First-principles data

Cu12Sn3Sb (space group No. 25), biaxial ε_∥ = +1.5%, (001) plane by PBE -> calculated band gap 0.0 eV
Ba2ZrTiO6 (space group No. 123) by HSEsol -> calculated band gap 3.8 eV [experimental value: Ba2ZrTiO6 (alloy, Pm-3m): band gap 3.3 eV (diffuse reflectance)]
trigonal K3NaSe2O8 by SevenNet-0+D3(BJ) (machine-learned potential) -> elastic constant C44 15.46 GPa, Poisson's ratio (Hill average) 0.269, longitudinal speed of sound in a polycrystal 4.336 km/s, transverse speed of sound in a polycrystal 2.436 km/s, elastic Debye temperature 319.2 K
LiCuS (space group No. 216), pressure: 4 GPa by PET-OMAD-S (machine-learned potential) -> volume 13 Å³/atom
Fe3P (space group I-4), +1% uniaxial strain along [001] by PBEsol -> volume 11 Å³/atom
MnNi2Cl6, free-standing 2D crystal by HSE06 -> ionization potential 7.6 eV
Sr2AlBiO6 (space group No. 225), pressure: 6 GPa by PBEsol -> volume 12 Å³/atom
ScSbSe3 (space group Pnma) by PBE+D3(BJ) -> formation energy -1.0 eV/atom
CsKI2 (space group No. 164) by PBEsol -> elastic constant C13 8.55 GPa, elastic constant C33 22.23 GPa, elastic constant C44 8.32 GPa, Poisson's ratio (Hill average) 0.311, longitudinal speed of sound in a polycrystal 2.260 km/s, transverse speed of sound in a polycrystal 1.183 km/s
Na2ZnBr4 (space group No. 62), biaxial ε_∥ = -2.25%, (001) plane by r²SCAN -> volume 29 Å³/atom [experimental value: unstrained Na2ZnBr4 (Pnma): volume 29.81 Å³/atom (diffraction)]
ZrMo3Se5Te3 (space group No. 156) by PET-OMAD-S (machine-learned potential) (remark: doubtful: it includes the strain energy of another functional's geometry) -> formation energy -0.5 eV/atom
SrAl2TiO6 (space group R32) by PBE -> volume 10 Å³/atom
ErNi6Ge4Si2 (space group No. 191) by PBE -> formation energy -0.4 eV/atom
cubic perovskite BaZrO3, uniaxial [111] strain of +2%, laterally clamped by MACE-MPA-0 (machine-learned potential) -> energy relative to the unstrained cell 4.645 meV/atom, uniaxial stress, positive in tension 4.733 GPa
ScB5N6 (space group No. 38), lattice parameters set to AlB5N6 values by LDA -> calculated band gap 0.6 eV
MnFe2Ni2 (space group No. 123), -1.5% [001] uniaxial strain by PBE (remark: doubtful) -> volume 11 Å³/atom
In2PAs (space group No. 156), -1.5% [0001] uniaxial strain by GFN1-xTB (tight binding) -> volume 27 Å³/atom
BiSbSe2Te, free-standing 2D crystal, isotropic in-plane strain of +0.75% by LDA -> lowest optical phonon at the zone centre (negative if imaginary) 48.55 cm⁻¹
FeB (space group No. 63) by PBEsol -> magnetic moment 0.6 μB/atom [experimental value: FeB (FeB type, Pnma): saturation moment per atom 0.56 μB (bulk magnetic measurements)]
La4N2O3 (space group No. 58) by SevenNet-l3i5 (machine-learned potential) (remark: without LO-TO splitting) -> highest zone-center phonon 537 cm-1
WCrO6 (space group No. 123) by PBEsol -> volume 13 Å³/atom
WSeTe (space group P-6m2) by PBE+D3(BJ) -> volume 22 Å³/atom
2H-AgGaO2, (0001) in-plane biaxial strain of -3.6%, no out-of-plane cell relaxation by PBE -> hole mass (harmonic mean over directions) 1.244 m_e, energy relative to the unstrained cell 34.17 meV/atom, mean in-plane stress, positive in tension -12.93 GPa
high tridymite (SiO2), -2.4% [11-20] uniaxial strain by PBEsol (remark: doubtful) -> hole mass (harmonic mean over directions) 1.485 m_e
LiSrCrF6 (space group P-31c) by PBE+U -> calculated gap between filled and empty bands at the mesh's k-points, which can be wider than the band gap (0 if under 0.1 eV) 4.33 eV
YAlO3 (space group No. 167), +2.25% [0001]/[1-100] shear strain by PBE -> energy relative to the unstrained cell 1.793 meV/atom, shear stress 2.439 GPa
famatinite-type Ga3AlAs4, biaxial ε_∥ = +0.5%, (100) plane by PET-OMat-S (machine-learned potential) (remark: without LO-TO splitting) -> highest zone-center phonon 341 cm-1
Cd3MnO4 (space group No. 221), -3% [001] uniaxial strain by PET-OMat-S (machine-learned potential) -> volume 13 Å³/atom
WVS4 (space group No. 187), biaxial ε_∥ = -3%, (0001) plane by PBE -> density of states within about 0.2 eV of the Fermi level 0.335 states/eV per atom, spin polarisation near the Fermi level -18.35 %, largest spin moment on one atom 0.706 μB
VSn3S7Se (space group No. 156) by r²SCAN -> density of states within about 0.4 eV of the Fermi level 0.266 states/eV per atom, spin polarisation near the Fermi level 77.68 %, largest spin moment on one atom 1.420 μB
cubic perovskite SrMnO3 by RPBE (remark: not the ground state) -> shear modulus (Hill average) 92.74 GPa, Young's modulus (Hill average) 227.7 GPa, elastic constant C11 240.1 GPa, elastic constant C12 88.96 GPa, elastic constant C44 106.3 GPa, largest spin moment on one atom 2.781 μB [experimental value: ordered moment 2.6 μB (cubic, for Mn, 77 K)]
TaNbMoP3 (space group No. 156) by r²SCAN (remark: doubtful: it includes the strain energy of another functional's geometry) -> formation energy -0.9 eV/atom